{"formula": "Cs₂AgYCl₆", "sg": "P4/mmm", "xc": "PBE", "electron effective mass [m_0]": 0.77}
{"formula": "tin(II) oxide", "case": "two-dimensional (2D) nanosheet, +0.8% equibiaxial in-plane strain", "xc": "PBE", "conduction band minimum below the vacuum level [eV]": 2.86}
{"formula": "BiSbS₃", "case": "two-dimensional (2D) nanosheet", "xc": "PBE+D3(BJ)", "IP [eV]": 5.80}
{"formula": "Pb₂CGe", "sg": "P4̄m2", "xc": "LDA", "compression modulus [GPa]": 67}
{"formula": "HgZn4S5", "sg": "R3m", "xc": "WC", "hole effective mass m_h* harmonically averaged over directions [m_0]": 0.416}
{"formula": "Cr₃Ge", "sg": "Pm3̄m", "xc": "PBEsol", "mass density [g/cm³]": 7.986, "mean distance to the closest neighbouring atom [angstrom]": 2.561, "cell parameter a [angstrom]": 3.622, "average nearest-neighbor distance at the 12-coordinate Cr site [angstrom]": 2.561, "observed": "Cr3Ge (cubic, Pm-3n): density 7.28 g/cm³"}
{"formula": "Sc₅AlN₆", "sg": "P31m", "xc": "vdW-DF-cx", "remark": "doubtful: it includes the strain energy of another functional's geometry", "formation energy per atom [eV atom⁻¹]": -2.07}
{"formula": "SrV₂P₄O₁₄", "sg": "P1̄", "case": "uniaxial strain ε = -0.75% along [010]", "xc": "PBEsol", "largest local spin magnetic moment μ_spin [μ_B]": 1.880, "elastic strain energy [meV atom⁻¹]": 0.193, "stress along the uniaxial loading direction (positive for tension) [GPa]": -0.673}
{"formula": "Ba₂TiZrO₆", "sg": "P4/mmm", "case": "uniaxial strain ε = +1% along [100]", "xc": "rigid-ion Morse (force field)", "volume [Å³ per atom]": 13.8}
{"formula": "platinum monosilicide", "sg": "P6₃/mmc", "xc": "PBE", "DOS within ~0.2 eV of E_F [states/eV per atom]": 0.349, "average v_F [10⁵ m/s]": 8.865}
{"formula": "Si7Ge3Sn4", "sg": "R3m", "case": "at 1.5 GPa", "xc": "GFN1-xTB (tight binding)", "volume [Å³ per atom]": 24.8}
{"formula": "Li₆F₅Br", "sg": "P2/m", "xc": "rev-vdW-DF2", "electron effective mass [m_0]": 0.73}
{"formula": "NbWMo2Se8", "sg": "P-6m2", "case": "+1.5% uniaxial strain along [1-100]", "xc": "TPSS", "DOS within ~0.4 eV of E_F [states/eV per atom]": 0.228}
{"formula": "Cu₆FeGeS₈", "sg": "F4̄3m", "case": "(001) in-plane biaxial strain of -0.8%", "xc": "PBEsol", "net spin moment [μB/atom]": 0.15}
{"formula": "AgP₃", "sg": "Pm3̄m", "xc": "LDA", "remark": "doubtful", "DOS within ~0.2 eV of E_F [states/eV per atom]": 0.511, "average v_F [10⁵ m/s]": 7.256}
{"formula": "CdZn₃Se₂Te₂", "sg": "Pm", "case": "(001) in-plane biaxial strain of -2.4%", "xc": "PBEsol", "elastic strain energy [meV atom⁻¹]": 9.444, "⟨σ_∥⟩ (tension positive) [GPa]": -2.282}
{"formula": "MnBiSbTe₄", "case": "two-dimensional (2D) nanosheet", "xc": "PBE", "net spin moment [μB/atom]": 0.71}
{"formula": "K2VCS", "sg": "P-6m2", "xc": "LDA", "volume [Å³ per atom]": 21.1}
{"formula": "Zr2N", "sg": "P42/mnm", "case": "+1.2% uniaxial strain along [001]", "xc": "r²SCAN", "DOS within ~0.2 eV of E_F [states/eV per atom]": 0.452, "elastic strain energy [meV atom⁻¹]": 2.255, "stress along the uniaxial loading direction (positive for tension) [GPa]": 3.878}
{"formula": "GaBAs₂", "sg": "P4̄m2", "xc": "PET-OMAD-S (machine-learned potential)", "compression modulus [GPa]": 92}
{"formula": "α′-Ag₃In", "case": "ε_biax = +1.5% in the (110) plane, all other strains zero", "xc": "PBEsol", "lowest zone-centre optic mode frequency (negative when imaginary) [1/cm]": 87.90}
{"formula": "Fe₃Rh₂Co₃Ga₂", "sg": "P4mm", "xc": "MACE-MPA-0 (machine-learned potential)", "elastic constant C44 [GPa]": 116.3}
{"formula": "elemental bismuth-I", "xc": "LDA", "remark": "doubtful", "DOS within ~0.4 eV of E_F [states/eV per atom]": 0.160}
{"formula": "K₂AuCl₃", "sg": "P3̄m1", "xc": "SevenNet-l3i5 (machine-learned potential)", "lowest zone-centre optic mode frequency (negative when imaginary) [1/cm]": -60.59}
{"formula": "AlSb", "sg": "I-4m2", "xc": "PBEsol", "volume [Å³ per atom]": 22.6, "observed": "AlSb (F-43m): volume 28.86 Å³/atom (diffraction)"}
{"formula": "ordered AlSb₀.₇₅P₀.₂₅", "sg": "Amm2", "case": "chemically ordered, Imm2", "xc": "PBE", "theoretical electronic band gap [eV]": 0.35}
{"formula": "B3 magnesium monoxide", "xc": "PBE", "theoretical minimum direct energy gap [eV]": 3.482, "observed": "MgO (magnesia, Fm-3m): band gap 7.8 eV"}
{"formula": "MgCd₂ZnO₄", "sg": "P3m1", "case": "ε_biax = -1.5% in the (112̄0) plane, all other strains zero", "xc": "AM05", "electron effective mass [m_0]": 0.12}
{"formula": "WMoPt₃Al₇", "sg": "P312", "xc": "r²SCAN", "cell parameter a [angstrom]": 4.942, "c-axis lattice parameter [angstrom]": 8.491, "mass density [g/cm³]": 9.745, "mean distance to the closest neighbouring atom [angstrom]": 2.672, "shortest Al nearest-neighbour distance [angstrom]": 2.657, "longest Al–X distance (X = first-shell neighbor) [angstrom]": 2.916}
{"formula": "Ba₂MnCdO₄", "sg": "P4/mmm", "xc": "PBEsol", "net spin moment [μB/atom]": 0.00}
{"formula": "Li₂Ga", "sg": "P6₃/mmc", "xc": "PBE", "remark": "doubtful", "mean distance to the closest neighbouring atom [angstrom]": 2.651, "mean radius of the first coordination shell around the lithium site [angstrom]": 2.873}
{"formula": "D019 V₃Sn", "case": "at a pressure of 8 GPa", "xc": "r²SCAN", "DOS within ~0.2 eV of E_F [states/eV per atom]": 1.137}